Simulation summary

8H-SiC, -0.5% uniaxial strain along [1-100]; GFN1-xTB (tight binding); strain energy Es: 0.310 meV/atom; longitudinal stress in uniaxial tension (+) or compression (−): -1.760 GPa
Al (Fm-3m); PBEsol; cell volume per atom: 16 Å³ per atom [measured: volume = 16.60 Å³/atom (diffraction)]
Cd2SSe, sheet; PBE; calculated E_gap: 0.3 eV
GePb₇ (P-43m); PBE; density: 7.671 g/cm^3; average nearest-neighbor distance: 2.917 Å; lattice parameter a: 6.908 Å; Pb-site bond length averaged over the 4 nearest neighbours: 3.016 Å
Bi4S3Te3 (R3m), +1% biaxial strain in the (0001) plane; PBE+D3; calculated lowest direct bandgap: 0.273 eV [measured: unstrained Bi2Te1.5S1.5 (alloy, R-3m): band gap = 0.2 eV (ARPES at 10-80 K)]
NbW₃Se₈, 2D slab; PBEsol (remark: doubtful: the average over energy may be far from the value at the Fermi level itself, and can even change the other way); density of states within about 0.2 eV of the Fermi energy: 0.438 states/eV per atom
Pt₂Ru₂GeSi₃ (Pm); PET-OMat-S (machine-learned potential); lowest optical phonon frequency at Γ (imaginary shown as negative): 77.10 cm^-1
ScPb₂SbO₆ (P4/mmm), -3% uniaxial strain along [110]; PBEsol; hole conductivity effective mass (directional harmonic mean): 0.499 mₑ; longitudinal stress in uniaxial tension (+) or compression (−): -8.528 GPa